Formula & Symmetry & System & expt. & Functional & Volume [Å³/atom] \\
\hline
HfZrNb2O8 & P2/m & +3% uniaxial strain along [010] & - & DFT-PBE & 11 \\
ZrHfN2 & P4/mmm & - & - & DFT-r2SCAN & 12 \\
Ge$_{3}$Si$_{3}$N$_{8}$ & P-6, hexagonal & - & - & DFT-r2SCAN & 11 \\
Zr$_{3}$SiO$_{4}$ & Imm2, orthorhombic & - & - & DFT-PBE & 13 \\
InAgPCl & P-6m2, hexagonal & at a pressure of 6 GPa & - & SevenNet-l3i5 (machine-learned potential) & 24 \\
FeGe$_{2}$ (iron germanide) & Fmmm, orthorhombic & -1% isotropic strain within the (110) plane & - & CHGNet 0.3.0 (machine-learned potential) & 14 \\
Sc$_{2}$TaNbO$_{8}$ (scandium tantalum niobium oxide) & P2, monoclinic & - & - & DFT-r2SCAN & 12 \\
Mn & Fm-3m, cubic & - & Mn (I-43m): volume 12.20 Å³/atom (diffraction) & DFT-PBE & 11 \\
LaIn$_{2}$Sn intermetallic & P4/mmm, tetragonal & +1% isotropic strain within the (110) plane & - & MACE-MPA-0 (machine-learned potential) & 28 \\
Ti$_{3}$HfSi$_{2}$Ge$_{2}$ & Pm, monoclinic & uniaxially strained by -2% along [100] & - & DFT-PBE & 16 \\
Li6Hf2O7 & C2/c & -1.2% uniaxial strain along [100] & - & DFT-PBE & 10 \\
GaBSb$_{2}$ & R3m, rhombohedral & - & - & DFT-r2SCAN & 23 \\
SnSrCO & P3m1, trigonal & - & - & rev-vdW-DF2 & 19 \\
trigonal Se & P3221 & +0.5% biaxial strain in the (0001) plane & unstrained Se (P3121): volume 27.26 Å³/atom (diffraction) & PBE+D3(BJ) & 25 \\
In3Al4P3As4 & R3m & -1.6% uniaxial strain along [0001] & - & DFT-r2SCAN & 24 \\
coesite (SiO$_{2}$) & - & - & volume 11.38 Å³/atom (diffraction) & PET-OMat-S (machine-learned potential) & 12 \\